Simulation summary

We ran DFT-PBEsol on AlGa$_{2}$B$_{2}$As$_{5}$ (Imm2) and found that its theoretical lowest direct bandgap is 0.311 eV.

We ran DSH on CaRb$_{2}$Se$_{2}$O$_{8}$ (R$\bar{3}$m) (-1.5% equibiaxial strain in (0001)) and found that its theoretical lowest direct bandgap is 8.624 eV.

We ran DFT-r2SCAN on AlIn$_{2}$N$_{3}$ (P3m1) (+1% strain applied along the [0001] axis) and found that its theoretical lowest direct bandgap is 0.641 eV.

We ran WC on beta-CuCNS (R3m) (-2% biaxial strain in the (10-10) plane) and found that its theoretical lowest direct bandgap is 2.482 eV. As measured, CuCNS (rhombohedral beta-CuCNS, R3m) has a smallest direct gap of 3.84 eV (film, UV-vis absorption).

We ran GW (G₀W₀@HSE06) on Na2Y2SbCl5 (I4/mmm) (at 1 GPa) and found that its theoretical lowest direct bandgap is 1.353 eV.

We ran DFT-HSE06 on Pb$_{4}$CaTe$_{2}$Se$_{3}$ (Cm) and found that its theoretical lowest direct bandgap is 1.519 eV.

When CFN (I4mm) is calculated with HSE06+D3, the theoretical lowest direct bandgap is 7.860 eV.

When ZnCd$_{4}$S$_{5}$ (R3m) (+1.6% equibiaxial strain in (0001)) is calculated with DFT-HSE06, the theoretical lowest direct bandgap is 2.191 eV.

When δ-oxovanadium(V) phosphate (+1% strain applied along the [001] axis) is calculated with DD-r2SCANH, the theoretical lowest direct bandgap is 4.542 eV.

We ran PBE0-1/3 on thortveitite-type indium digermanate (C2/m) (-1.2% equibiaxial strain in (100)) and found that its theoretical lowest direct bandgap is 5.553 eV. Experimentally, unstrained In2Ge2O7 (C2/m) has a band gap of 4.43 eV.

We ran r2SCAN+D3(BJ) on C9H6FeO8 (P-1) (at 0.5 GPa) and found that its theoretical lowest direct bandgap is 2.578 eV.

When Ga$_{2}$Se$_{2}$Te (I4$_{1}$md) (-1.5% equibiaxial strain in (001)) is calculated with evGW0@r2SCAN, the theoretical lowest direct bandgap is 3.087 eV.

We ran PBEsol0 on InAuGeSe$_{2}$S$_{2}$ (C2) (+0.8% strain applied along the [100] axis) and found that its theoretical lowest direct bandgap is 2.325 eV.

We ran DFT-HSE06 on PtSn$_{2}$HfS$_{8}$ (P3m1) and found that its theoretical lowest direct bandgap is 2.346 eV and its median optical transition energy is 5.595 eV.

We ran DD-r2SCANH on Al$_{5}$As$_{4}$Sb (I$\bar{4}$) (+2.25% strain applied along the [001] axis) and found that its theoretical lowest direct bandgap is 2.405 eV.

When BaP2O4H4 (Ccce) (-0.5% uniaxial strain along [001]) is calculated with evGW0@r2SCAN, the theoretical lowest direct bandgap is 8.213 eV.

We ran HSE06+D3 on Bi$_{2}$OS$_{2}$ (P4/nmm) and found that its theoretical lowest direct bandgap is 1.336 eV. Measurements on Bi2OS2 (P4/nmm) find an optical gap of 0.99 eV (from a Tauc plot that assumes a direct transition, at an unstated temperature, by diffuse reflectance, on a powder).

When CdPb$_{2}$S$_{3}$ (I4/mmm) (+0.5% equibiaxial strain in (110)) is calculated with DSH, the theoretical lowest direct bandgap is 1.595 eV.

We ran DFT-r2SCAN on Ba2CdAs2 (Ibam) and found that its theoretical lowest direct bandgap is 1.153 eV.

When Li8SnGeO8 (Amm2) is calculated with DFT-HSE06, the theoretical lowest direct bandgap is 5.118 eV and the reciprocal of the direction-averaged inverse hole effective mass is 1.454 m₀.

We ran DD-r2SCANH on MgBe$_{2}$BaB$_{2}$O$_{6}$F$_{2}$ (P$\bar{3}$) and found that its theoretical lowest direct bandgap is 10.24 eV.

When Zn$_{2}$HgMgTe$_{4}$ (Amm2) (-2% equibiaxial strain in (010)) is calculated with vdW-DF2, the theoretical lowest direct bandgap is 0.603 eV.

We ran optPBE-vdW on BaCa2InO4F (I4/mcm) and found that its theoretical lowest direct bandgap is 3.361 eV.

We ran evGW0@r2SCAN on AgLiWO4 (I-4) and found that its theoretical lowest direct bandgap is 5.638 eV.